rubidium calcium fluoride (RbCaF3) (space group #221) was studied in r2SCAN0, where its ΔE_f equals -3.78 eV/atom. VCo3 (space group #194) was studied in r2SCAN0, where its V spin magnetic moment m_s equals 2.54 μ_B and its Co spin magnetic moment m_s equals 2.15 μ_B. Th3P4-type La3S4 was studied in HSEsol, where its magnetization M equals 0.00 μ_B/atom. Li2GeO3 (space group Cmc21) was studied in B3LYP (remark: the highest polar mode's), where its zone-center TO phonon frequency equals 797 cm⁻¹. CsCdInTe3 (space group #15) was studied in DFT (r2SCAN), where its unit cell dimension a equals 12.731 Å, its b lattice parameter equals 12.732 Å, its c equals 24.717 Å and its ∠(a, c) equals 97.39 degrees. cubic Laves phase HoRh2 was studied in optB88-vdW, where its atomic volume equals 17.6 A^3/atom. In the lab, it shows a volume of 17.06 Å³/atom (diffraction). Within LAK, zinc-blende BeS (space group F-43m) is found to have an atomic volume of 14.7 A^3/atom. half-Heusler ZrNiSn (space group F-43m) was studied in HSEsol, where its calculated minimum vertical gap between the valence and conduction bands equals 1.21 eV. In the lab, it shows a smallest direct gap of 1.0 eV (half-Heusler, single crystal, optical reflectivity with Kramers-Kronig analysis). Within optB88-vdW, cubic Laves phase ZrMo2 is found to have a polycrystalline shear modulus G of 53.8 GPa, an E_iso of 148 GPa, a Poisson's ratio of a randomly oriented polycrystal of 0.372, a stiffness matrix element C11 of 253 GPa, a stiffness matrix element C12 of 163 GPa and a stiffness matrix element C13 of 163 GPa. As measured, it has a shear modulus of 66.1 GPa (C15 Laves, polycrystal, corrected for porosity, sample contains 5% Mo, pulse-echo ultrasound). Within B3LYP, MnAl2O4 spinel (space group Fd-3m) is found to have an atomic volume of 10.0 A^3/atom. Fe4O5 (space group Cmcm) was studied in PBEsol, at 300 K with vibrations, on the crystal relaxed again in that, where its atomic volume equals 9.6 A^3/atom. In experiments on it, the volume is 9.94 Å³/atom (diffraction). Within MS2, γ-TiAl (space group P4/mmm) is found to have an atomic volume of 16.1 A^3/atom. Within vdW-DF2, AlB2-type yttrium disilicide is found to have an atomic volume of 20.6 A^3/atom. As measured, YSi2 (P6/mmm) has a volume of 17.53 Å³/atom (diffraction). potassium sulfide (K2S) (space group #225) was studied in vdW-DF3-opt2, where its unit cell dimension a equals 7.339 Å. Experimentally, it has a = 7.4 Å (cF12). Within optB86b-vdW, NiO (space group Fm-3m) is found to have a polycrystalline shear modulus G of 78.0 GPa, an E_iso of 208 GPa, a Poisson's ratio of a randomly oriented polycrystal of 0.333, a stiffness matrix element C11 of 374 GPa, a stiffness matrix element C12 of 125 GPa and a stiffness matrix element C13 of 125 GPa. In experiments on it, the shear modulus is 90.77 GPa (single crystal, 298 K), the Young's modulus is 231.9 GPa (single crystal, 298 K), the Poisson's ratio is 0.28 (single crystal, 298 K), the C11 is 271 GPa (298 K, ultrasonic) and the C12 is 125 GPa (NaCl-type, 296 K). aluminum arsenide (AlAs) (geometry optimized with r2SCAN) was studied in evGW0, where its calculated energy band gap equals 2.58 eV. In the lab, it shows a band gap of 2.17 eV (indirect, approximate).